DFT results

Ti2SnSe6 [P-31m] by r2SCAN+D3(BJ) → D(E) averaged from about 0.2 eV below to about 0.2 eV above EF 0.209 states/eV per atom, modulus of rigidity (Hill average) 19.61 GPa, modulus of elasticity (Hill average) 49.80 GPa, C11 102.8 GPa, C12 35.71 GPa, C13 17.52 GPa
InGa3P2Sb2 [I-4m2] by r2SCAN → energy per atom referenced to the Cmm2 atomic arrangement 13.43 meV/atom
rutile MgF2 [P42/mnm], +3% biaxial strain in the (110) plane by r2SCAN (remark: without LO-TO splitting) → highest Γ-point phonon frequency 498 cm⁻¹ [experiment: unstrained MgF2 (P42/mnm): highest zone-centre phonon = 515 cm⁻¹ (polarized Raman scattering at room temperature)]
Sr3Al [#123] by HSE12s → min. optical phonon freq. at Γ (imag. as negative) 55.49 cm⁻¹
Sn2H2Cl4 [#14], 2 GPa by HSE06 → calculated direct band gap 4.218 eV, directionally averaged hole effective mass (harmonic mean) 1.308 m_0
CaGa2Se2Te2 [#66] by SCAN+rVV10 → conduction-band effective mass 0.31 m_0
NbVRu3Si2 [#160], +3% (0001) biaxial strain by HSE06 → calculated direct band gap 1.303 eV
baddeleyite titanium dioxide, uniaxial strain ∥ [010]: +1% by mBEEF (remark: doubtful) → conduction-band effective mass 2.04 m_0 [experiment: unstrained TiO2 (anatase, I41/amd): electron mass = 1 m_e (smallest effective mass, slightly oxygen-deficient)]
La3AgO6 [#10] by vdW-DF2 → calculated band gap 0.7 eV
La4HF3Cl8 [Imm2], at 0.5 GPa by r2SCAN+D3(BJ) → volume per atom 23 A^3/atom
Co4Fe3Ni [P-4m2], at 12 GPa by HSE06 → calculated band gap 0.0 eV
InCuO [P21/m] by r2SCAN → enthalpy of formation -0.5 eV per atom
Co3Al2 [#123], +1% (001) biaxial strain by OFR2 → D(E) averaged from about 0.2 eV below to about 0.2 eV above EF 0.650 states/eV per atom, degree of spin polarisation around EF -21.50 %, largest atomic spin magnetic moment 1.895 μ_B
Zn2Ga3AlIn2 [#71] by vdW-DF → enthalpy of formation 0.1 eV per atom
TaNb2As3 [#71], 3 GPa by SCAN → calculated band gap 0.0 eV
Li4CoN2 [#71] by PBEsol → min. optical phonon freq. at Γ (imag. as negative) 181.2 cm⁻¹
Kr [Fm-3m], +2% biaxial strain in the (111) plane by r2SCAN+D3(BJ) → conduction-band effective mass 0.48 m_0 [experiment: unstrained Kr (solid, Fm-3m): electron mass = 0.5 m_e (from Wannier series of methyl iodide impurity, impurity absorption spectra)]
tetragonal scheelite BVO, -3% strain along the [001] axis, no transverse cell relaxation by PBEsol → directionally averaged hole effective mass (harmonic mean) 1.060 m_0, strain energy 6.919 meV/atom, uniaxial stress (tension positive) -6.063 GPa
Y3Te2Se2 [C2/m] by PET-OMat-S (machine-learned potential) → modulus of rigidity (Hill average) 27.62 GPa, modulus of elasticity (Hill average) 68.19 GPa, Poisson's ratio (Voigt–Reuss–Hill average) 0.234, longitudinal sound velocity vl (polycrystalline) 3.833 km/s, shear sound speed (polycrystalline) 2.258 km/s, Debye temperature ΘD from the average sound velocity 240.4 K
cadmium sulphide [#160], uniaxial strain ∥ [1-100]: -1.5% by PBEsol → directionally averaged hole effective mass (harmonic mean) 0.319 m_0, strain energy 0.943 meV/atom, uniaxial stress (tension positive) -0.717 GPa [experiment: unstrained CdS (P63mc): hole mass = 0.8 m_e (density-of-states)]
Cd4AsSe2I [#5] by PBEsol → energy per atom referenced to the I-42m atomic arrangement -3.596 meV/atom
δ-vanadyl phosphate, +2% strain along the [001] axis, no transverse cell relaxation by GW (G0W0 from r2SCAN) → calculated band gap 3.8 eV
NbVRu3Ge2 [#160] by mBEEF → calculated band gap 0.2 eV
MnTaMoIr [P42/mmc] by PBEsol+DMFT → maximum dynamically screened moment of a d shell in the paramagnetic state 3.050 μ_B, largest equal-time local magnetic moment of any d shell 3.343 μ_B
TiCo6Al6 [#71] by r2SCAN → volume per atom 13 A^3/atom
ScHf2Fe9 [#166], uniaxial strain ∥ [0001]: -1.5% by PBEsol → lattice parameter a 4.813 Å, c-axis lattice parameter 23.00 Å, crystallographic density Dx 9.766 g/cc, average nearest-neighbor distance ⟨dNN⟩ 2.465 Å, shortest center-to-vertex distance in the Hf coordination polyhedron 2.747 Å, longest Hf bond length in the first coordination shell 3.249 Å
AgAlS2 [P3m1] by HSE06 → compression modulus 82 GPa
AgInSn [#12] by HSE06 (remark: doubtful: it relaxed to a cell whose proportions differ from the given one's by over 8%) → volume per atom 25 A^3/atom
Y2Sn3 [#63] by HSE06 → D(E) averaged from about 0.2 eV below to about 0.2 eV above EF 0.439 states/eV per atom
TiMo2SSe5 [#156] by rev-vdW-DF2 → volume per atom 20 A^3/atom
VSn [#191], +2% (10-10) biaxial strain by r2SCAN → volume per atom 20 A^3/atom
Al6Se5S [#156], +3% (0001) biaxial strain by LDA → conduction-band effective mass 0.47 m_0